DFT results

Formula  Space group  System  observed  Functional  Volume [Å³/atom]
Ga4Al4P5As3  Pmm2, orthorhombic  at p = 4 GPa  -  PBEsol+D3(BJ)  20.0
MoWCoNi2Si4  P1  -  -  r²SCAN+rVV10  13.8
LiCuHgSnTe4  I-4, tetragonal  -  -  SevenNet-0 (machine-learned potential)  32.3
NiB4  R-3m, rhombohedral  (0001) in-plane biaxial strain of +0.8%  -  PET-OMat-S (machine-learned potential)  7.4
Ti2Te3  R-3, rhombohedral  -  -  PET-OMat-S (machine-learned potential)  25.6
CrCdO6I  P312  -  -  DFT (PBEsol)  12.1
Ru6Al4SiGe  C2/m, monoclinic  uniaxially strained by -1% along [100]  -  DFT (r2SCAN)  13.0
tungsten mononitride (WN)  Pnma, orthorhombic  -  WN (P-6m2): volume 10.23 Å³/atom (diffraction)  DFT (r2SCAN)  10.2
FeCo2Ni  I-4m2, tetragonal  (001) in-plane biaxial strain of +0.8%  -  SevenNet-0 (machine-learned potential)  11.1
Pt3NiGe4  Pm, monoclinic  -  -  PET-OMat-S (machine-learned potential)  16.1
NbSiC2  P63mc  -  -  PET-OMAD-S (machine-learned potential)  12.2
Pt10CuNi  P2/m, monoclinic  -  -  EAM (force field)  14.7